Q: What does rev-vdW-DF2 give for the point defect Ga(Al) in D019 Al₃Y (P6₃/mmc) (1/18 substitution)?
A: The average DOS within approximately ±0.4 eV of the Fermi level is 0.325 states/eV per atom.

Q: What does PBEsol give for FK (P6₃/mmc)?
A: The cell volume per atom is 18.6 Å3/atom.
In the lab, FK (Fm-3m) shows a volume of 19.11 Å³/atom (diffraction).

Task: estimate the LDA result for Au3Te6BrCl2 (P1) (remark: doubtful: it includes the strain energy of another functional's geometry).
Answer: alloy formation enthalpy from the Cm parent compounds AuTe₂Cl and AuTe₂Br 2.602 meV per atom

Task: estimate the PBEsol result for the (112̄0) surface of AsBiNa₆ (P6̄m2) (film thickness 13.1 Å) (remark: doubtful).
Answer: WF 3.49 eV

Q: What does rev-vdW-DF2 give for I₂NbSeTe (C2/m)?
A: The hole effective mass (harmonic mean over directions) is 1.129 m_e.

Q: What does SevenNet-l3i5 (machine-learned potential) give for the point defect As(O) (6-fold site) in CaCd₂Cs₂O₄ (C2/m) (1/12 substitution)?
A: The substitution energy E_sub is 3.58 eV.

Task: estimate the r2SCAN result for Pt₈Sn (I4/mmm).
Answer: cell volume per atom 15.7 Å3/atom

Q: What does BLYP give for the (11-20) surface of Na4AgCl5 (R-3m) (5.9 Å film)?
A: The ionization potential (IP) is 4.68 eV.

Task: estimate the HSE06 result for Bi substituting for Te in RbScTe2 (R-3m) (1 in 14) (remark: doubtful).
Answer: substitution energy E_sub 2.77 eV

Task: estimate the r2SCAN result for RhSb₂Sr₆ (P6̄2m).
Answer: cell volume per atom 35.0 Å3/atom

Task: estimate the BEEF-vdW result for an atomically thin sheet of NbSe₅ (Cmcm) (N = 2 layers) (remark: doubtful).
Answer: WF 4.54 eV

Task: estimate the r2SCAN result for the point defect In(Ge) in GePt₂Y (Pnma) (1/8 substitution).
Answer: substitution energy E_sub 0.61 eV

Task: estimate the HSEsol result for the (010) surface of Br₃InMg (Pnma) (film thickness 7.8 Å).
Answer: ionization potential (IP) 6.83 eV

Q: What does SevenNet-l3i5 (machine-learned potential) give for the point defect S(P) (next to 1 B) in B₃Ga₂P₅ (Imm2) (1/15 substitution)?
A: The substitution energy E_sub is -0.41 eV.

Task: estimate the HSE06 result for CoNi3Cu2 (P4mm).
Answer: average DOS within approximately ±0.2 eV of the Fermi level 0.320 states/eV per atom and degree of spin polarisation around E_F -34.09 %

Q: What does HSE06 give for MgMn2Zn3Se6 (P-62m)?
A: The largest local spin magnetic moment μ_spin is 4.506 Bohr magnetons.